According to GGA-PBE, the point defect N_O in quartz-type GeO2 (1 in every 18 substituted) (remark: doubtful) has a maximum atom-resolved spin moment of 0.612 Bohr magnetons.
At the LDA (VWN)+U level, CdCl2-type CoCl2 in R-3m shows a maximum atom-resolved spin moment of 2.663 Bohr magnetons. In experiments on it, the ordered moment is 3 μB (for Co, neutron diffraction).
According to GGA-PBEsol, beta-MnO2 (remark: not the ground state) has a maximum atom-resolved spin moment of 2.667 Bohr magnetons. In experiments on it, the ordered moment is 2.34 μB (rutile, for Mn, neutron scattering).
At the optB88-vdW level, CdCl2-type NiCl2 (biaxially strained by -2% in the (0001) plane) shows a maximum atom-resolved spin moment of 1.428 Bohr magnetons. Measurements on unstrained NiCl2 (R-3m) find an ordered moment of 2.11 μB (for Ni).
According to r²SCAN, a cubic MnSe2(001) slab in #205 (d_slab = 5.8 Å) (remark: not the ground state) has a maximum atom-resolved spin moment of 3.375 Bohr magnetons.
At the DFT-LDA level, CdMnSSe in R3m (remark: not the ground state) shows a maximum atom-resolved spin moment of 4.624 Bohr magnetons.
According to GGA-PBEsol, a neutral Ge vacancy in beta-Ge3N4 in P63/m (28-atom cell) (remark: doubtful) has a maximum atom-resolved spin moment of 0.385 Bohr magnetons.
At the GGA-PBEsol level, Co3Sn2S2 in R-3m shows a maximum atom-resolved spin moment of 0.335 Bohr magnetons. Measurements on it find an ordered moment of 0.3 μB (rhombohedral shandite, for Co, earlier transport measurements as cited).
At the r²SCAN level, Hf substituting for Sc in LiScCoH5 in P4/nmm (1 in 4) shows a maximum atom-resolved spin moment of 0.234 Bohr magnetons.
According to HSE, cubic HgMnO3 in #221 has a maximum atom-resolved spin moment of 2.577 Bohr magnetons.
According to WC, monoclinic Hf2TiVO8 in #6 has a maximum atom-resolved spin moment of 0.944 Bohr magnetons.
At the HSE03 level, an ultrathin sheet of orthorhombic CrSBr in #59 (1L) shows a maximum atom-resolved spin moment of 3.093 Bohr magnetons.
According to GGA-PBE, the neutral point defect V_F in matlockite-type BaFBr in #129 (24-atom supercell) has a maximum atom-resolved spin moment of 0.284 Bohr magnetons.
According to HSE, ErVO4 in I41/amd has a maximum atom-resolved spin moment of 2.965 Bohr magnetons.
At the GGA-PBEsol level, a cubic EuS(001) slab in #225 (d_slab = 11.4 Å) shows a maximum atom-resolved spin moment of 6.575 Bohr magnetons.
According to GGA-PBEsol, the point defect Hg_In in delafossite CuInO2 in #166 (1 in every 7 substituted) has a maximum atom-resolved spin moment of 0.100 Bohr magnetons.